tetragonal SiS2; DFT (r2SCAN); volume: 22 Å³ per atom [experimental value: volume 21.34 Å³/atom (diffraction)]
orthorhombic Mn2Ti3GeO12 [Cmmm]; r²SCAN+U; lowest optical vibration at Γ: 131 cm⁻¹
orthorhombic ZnIn2NF5 [Pmn21]; r²SCAN+rVV10; volume: 13 Å³ per atom
monoclinic ordered In2Te3.5Se1.5 [Pm], gap: HSE06, wavelength: 1310, thickness: 500; r²SCAN+rVV10 with independent particles and HSE06's gap; spread of the onset of absorption between polarisations: 0.31 eV; absorption coefficient at 1310 nm: 0.00 per μm; limiting solar efficiency of a film 500 nm thick: 22.9 %; electronic permittivity by independent particles: 11.31
orthorhombic Ba2Pb2Mn3O10 [Cmce]; r²SCAN+U; formation energy: -2.1 eV per atom
orthorhombic HfTa2As [Cmcm]; r²SCAN, intrinsic part, bands filled at 300 K; spin Hall conductivity in r2SCAN: -664 ħ/e S/cm; spin Hall conductivity in r2SCAN with the spin along its own flow: 19 ħ/e S/cm
orthorhombic Sb2Si2O7 [Fdd2]; DFT (r2SCAN); density: 3.53 g/cm³; energy above competing phases: 42 meV/atom; cohesive energy: 5.37 eV/atom
Cu2In3Sn [P-4m2]; DFT (r2SCAN); density: 7.75 g/cm³; energy above competing phases: 11 meV/atom; cohesive energy: 3.08 eV/atom; states at Fermi level: 0.32 per eV per atom
rhombohedral PbNb2O6 [R3m]; hybrid DFT (HSE06); theoretical least direct gap: 4.04 eV; theoretical band gap with spin-orbit coupling: 3.97 eV
orthorhombic Ba8AgP5 [P2221]; r²SCAN+rVV10; formation energy: -1.2 eV per atom
orthorhombic SnS [Pnma], temperature: 600, bands: hse06, carriers: holes, doping: 19; AMSET without the carriers' screening of phonons (r²SCAN's bands fitted to HSE06's, with spin-orbit coupling); share of polar phonons in the pure crystal's scattering of holes at 600 K: 87 %; rate at which polar phonons scatter holes in the pure crystal at 600 K: 125.9 per ps; Seebeck coefficient with 10¹⁹ holes per cm³ at 600 K by AMSET: 391 μV/K
cubic BiCoSe [P213]; r²SCAN+rVV10; formation energy: -0.2 eV per atom
FeF4 [I41/a]; hybrid DFT (HSE06); volume: 14 Å³ per atom
tetragonal Sr4V3O10 [I4/mmm]; DFT (r2SCAN); density: 5.37 g/cm³; energy above competing phases: 0 meV/atom; cohesive energy: 5.96 eV/atom
tetragonal AlTi4N5 [I4/mmm]; DFT (r2SCAN); resistivity at 300 K: 27 μΩ cm
rhombohedral AlS [R3m], carriers: electrons, per-atom: 0.05; DFT (r2SCAN); superconducting temperature with 0.05 electrons per atom in r2SCAN: 8.7 K; superconducting temperature by anisotropic theory with 0.05 electrons per atom in r2SCAN: 9.8 K; electron-phonon coupling λ with 0.05 electrons per atom in r2SCAN: 0.74; logarithmic mean energy of the phonons that couple with 0.05 electrons per atom in r2SCAN: 20.6 meV
rhombohedral Li4Ta3NbO12 [R3]; DFT (r2SCAN); lattice thermal conductivity along a at 300 K by the Boltzmann equation in r2SCAN: 4.28 W/(m K); lattice thermal conductivity along b at 300 K by the Boltzmann equation in r2SCAN: 4.28 W/(m K); lattice thermal conductivity along c at 300 K by the Boltzmann equation in r2SCAN: 5.20 W/(m K); free path beyond which half of the heat is carried at 300 K by the Boltzmann equation in r2SCAN: 23.6 nm; mean lattice thermal conductivity with one isotope of each element at 300 K by the Boltzmann equation in r2SCAN: 4.60 W/(m K); share of the heat-carrying phonons' scattering that is by four-phonon collisions at 300 K by the Boltzmann equation in r2SCAN: 6.2 %
monoclinic Pr2Co2Al [C2/c], (11-1) face; DFT (r2SCAN); work function: 3.0 eV
monoclinic Ca2IrNbO6 [P21/c]; DFT (r2SCAN); theoretical Kane energy of the transition across the least direct gap: 0.00 eV
TlCrSnS4 [Pm]; r²SCAN+rVV10; volume: 24 Å³ per atom
monoclinic HgZn2Be7Te10 [C2]; r²SCAN+rVV10; density: 5.62 g/cm³; energy above competing phases: 21 meV/atom; cohesive energy: 3.23 eV/atom
tetragonal V4W5O25 [I4/m]; a learned potential, harmonic, on a structure that the potential relaxed and DFT didn't; lowest optical phonon at Γ (negative if imaginary) by a learned potential: -266 cm⁻¹; highest phonon at Γ without the LO shift by a learned potential: 1068 cm⁻¹; lowest phonon among the waves that double the cell (negative if imaginary) by a learned potential: -266 cm⁻¹; most imaginary phonon (negative, or 0 if there is none) by a learned potential: -266 cm⁻¹; top of the phonon spectrum by a learned potential: 1070 cm⁻¹
tetragonal Cs2PdI2Cl4 [I4/mmm], (301) face; r²SCAN+rVV10; surface energy: 0.2 J/m²
orthorhombic ThBiSb [Pnma]; r²SCAN+rVV10; shear modulus: 43 GPa; Young's modulus: 109 GPa